Computed values

HgTe(110) (space group F-43m), t_film = 11.5 Å by PBEsol => IP 4.8 eV [experiment: HgTe (F-43m): ionisation energy 5.5 eV (photoelectric threshold)]
GeSiO4(010) (space group P21/c), t_film = 6.5 Å by vdW-DF-cx => IP 8.6 eV
Sc2AlN3 (space group P-3m1), (10-10) surface, 8.1 Å film by PBE => IP 3.9 eV
Cu2O (space group Pn-3m), (111) surface, 9.8 Å film by PBE => IP 4.8 eV [experiment: ionisation energy 5.78 eV ((111) face, 90 K, 6 eV laser photoemission)]
rock salt MgO(001), t_film = 10.6 Å by PBE => IP 5.2 eV [experiment: MgO (Fm-3m): ionisation energy 6.7 eV (MIES)]
zinc-blende ZnS (space group F-43m), (110) surface, 3.8 Å film by r2SCAN => IP 6.3 eV [experiment: ionisation energy 7.5 eV ((110) face, photoemission)]
GaAlSb2 (space group P3m1), (11-20) surface, 6.6 Å film by PBE => IP 5.0 eV
BaSrO2(110) (space group P4/mmm), t_film = 5.4 Å by PBEsol => IP 2.9 eV
SiGe(11-20) (space group P3m1), 7.8 Å slab, dangling bonds saturated with H by HSE06@PBE => IP 5.0 eV
Si2CN4 (space group Aea2), (100) surface, 13.8 Å film by PBE+D3 => IP 6.8 eV
tetragonal HfO2(100), t_film = 8.9 Å by PBEsol => IP 5.1 eV
HfNbNO3(100) (space group P21), t_film = 5.0 Å by PBEsol => IP 7.0 eV
GaAlB2N4(010) (space group Cm), t_film = 4.2 Å by PBE+D3(BJ) => IP 5.5 eV
Sc2Ge2S5 (space group P-3m1), 2D form, 2L by rev-vdW-DF2 => IP 6.2 eV
Ge2STe(010) (space group Cm), t_film = 8.0 Å by HSE06@PBE => IP 5.0 eV
HfSeS (space group Cm), 2D form, 2L by r²SCAN+D3(BJ) => IP 6.2 eV
diamond cubic Si(111), 15.8 Å slab, dangling bonds saturated with H by PBE => IP 4.8 eV
corundum-type In2S3(0001), t_film = 8.9 Å by PBE => IP 6.8 eV
alpha-LiGaO2(11-20), t_film = 7.2 Å by PBEsol => IP 5.8 eV
SrF2 (space group Pnma), (001) surface, 11.1 Å film by PBE0@PBE => IP 9.4 eV [experiment: SrF2 (Fm-3m): ionisation energy 10.96 eV (printed as work function, Fermi energy plus half the gap)]
hexagonal La2O3(001), t_film = 12.1 Å by HSE06 => IP 6.4 eV
MgZn2O3(100) (space group C2/m), t_film = 8.9 Å by LDA => IP 5.0 eV
BaFe2P2O8(100) (space group P-1), t_film = 12.1 Å by r2SCAN => IP 4.4 eV
Si3GeC2O4 (space group C2), 2D form, 2L by LDA (remark: doubtful) => IP 6.3 eV